When Tl<sub>4</sub>As<sub>2</sub>O<sub>7</sub> [C2/c] is calculated with DD-r²SCANH with spin-orbit coupling, the computed E<sub>gap</sub> is 3.8 eV.
When Sb<sub>4</sub>S<sub>5</sub> [P2<sub>1</sub>] is calculated with DD-RSH-CAM with spin-orbit coupling, the computed E<sub>gap</sub> is 2.2 eV.
When Hg2Ge2AsP3 [Cmm2] is calculated with HSE06+D3, the computed E<sub>gap</sub> is 0.0 eV.
We ran HSE06 on CaGeTe2 [R-3m] and found that its computed E<sub>gap</sub> is 2.1 eV.
When MgAl2SiN4 [I-42m] is calculated with an optimally tuned hybrid, the computed E<sub>gap</sub> is 5.3 eV.
We ran HSE06+D3 on Na<sub>3</sub>WN<sub>3</sub> [Cc] and found that its computed E<sub>gap</sub> is 3.0 eV.
When BaSc2Se4 [Fd-3m] is calculated with HSE06, the computed E<sub>gap</sub> is 2.5 eV.
When double perovskite La<sub>2</sub>ZnTiO<sub>6</sub> is calculated with HSE06, the computed E<sub>gap</sub> is 4.8 eV. In experiments on La2ZnTiO6 (P21/c), the band gap is 3.9 eV (powder, diffuse reflectance).
We ran HSE06 on TlSeS [C2] and found that its computed E<sub>gap</sub> is 1.0 eV.
When TlPb [R-3m] is calculated with r2SCAN, the computed E<sub>gap</sub> is 0.0 eV.
We ran r2SCAN on Hf<sub>3</sub>GeC [Cmcm] and found that its computed E<sub>gap</sub> is 0.0 eV.
We ran DD-r²SCANH with spin-orbit coupling on HgAl<sub>2</sub>Te<sub>4</sub> [I-4] and found that its computed E<sub>gap</sub> is 1.8 eV.
We ran r²SCAN+rVV10 on ZrAsS [Immm] and found that its computed E<sub>gap</sub> is 0.0 eV.
We ran DD-r²SCANH with spin-orbit coupling on Rb<sub>2</sub>Sc<sub>4</sub>O<sub>7</sub> [P-31m] and found that its computed E<sub>gap</sub> is 7.3 eV.
When RbTaS5 [P2_1/c, No. 14] is calculated with r²SCANh, the computed E<sub>gap</sub> is 2.4 eV.
We ran r2SCAN on Ti<sub>3</sub>Sn<sub>2</sub>O<sub>10</sub> [P-42<sub>1</sub>m] and found that its computed E<sub>gap</sub> is 2.4 eV.
When Na<sub>2</sub>EuGeS<sub>4</sub> [I-42m] is calculated with HSE06, the computed E<sub>gap</sub> is 2.6 eV.
When GaAl3N4 [Cm] is calculated with an optimally tuned hybrid with spin-orbit coupling, the computed E<sub>gap</sub> is 5.7 eV. Experimentally, GaAl3N4 (alloy, P63mc) has a band gap of 5.2 eV (film, doped, 295 K, photoluminescence).
We ran DD-r²SCANH with spin-orbit coupling on Ba<sub>2</sub>Si<sub>5</sub>N<sub>8</sub> [Pmn2<sub>1</sub>] and found that its computed E<sub>gap</sub> is 4.9 eV. Experimentally, it has an optical gap of 4.0 eV (reflection spectrum).
When BeSiP2 [I-42d] is calculated with r²SCANh, the computed E<sub>gap</sub> is 1.9 eV.
When sulvanite-type Cu3TaSe4 [P-43m] is calculated with HSE06, the computed E<sub>gap</sub> is 2.5 eV. Measurements on it find a band gap of 2.36 eV (powder, optical measurement).
When In<sub>4</sub>Sb<sub>2</sub>S<sub>9</sub> [P-3c1] is calculated with HSE06, the computed E<sub>gap</sub> is 1.5 eV.
We ran HSEsol on CuCdAlTe<sub>3</sub> [Cm] and found that its computed E<sub>gap</sub> is 1.5 eV.
We ran HSE06+D3 on Zn<sub>2</sub>GaO<sub>2</sub>N [Cmc2<sub>1</sub>] and found that its computed E<sub>gap</sub> is 2.7 eV.
When NaLuTi2O6 [Pmn21] is calculated with HSEsol, the computed E<sub>gap</sub> is 4.1 eV.
We ran HSE06 on CaMgF<sub>4</sub> [C2/c] and found that its computed E<sub>gap</sub> is 9.3 eV.
We ran r2SCAN on LiHf3H8 [Pm-3m] and found that its computed E<sub>gap</sub> is 0.0 eV.
When wurtz-stannite Cu<sub>2</sub>CdSiSe<sub>4</sub> is calculated with an optimally tuned hybrid with spin-orbit coupling, the computed E<sub>gap</sub> is 1.7 eV.
We ran HSE06 on BaSrGdBiO<sub>6</sub> [P-1] and found that its computed E<sub>gap</sub> is 3.5 eV.
We ran HSE06 on LiSr<sub>4</sub>CuO<sub>4</sub>(CO<sub>3</sub>)<sub>2</sub> [I-42m] and found that its computed E<sub>gap</sub> is 2.8 eV.
When Sb<sub>2</sub>AsS<sub>2</sub> [C2/m] is calculated with r²SCAN+rVV10, the computed E<sub>gap</sub> is 0.4 eV.
We ran r²SCAN+rVV10 on Cd<sub>3</sub>Te<sub>2</sub>Se [Cc] and found that its computed E<sub>gap</sub> is 1.1 eV.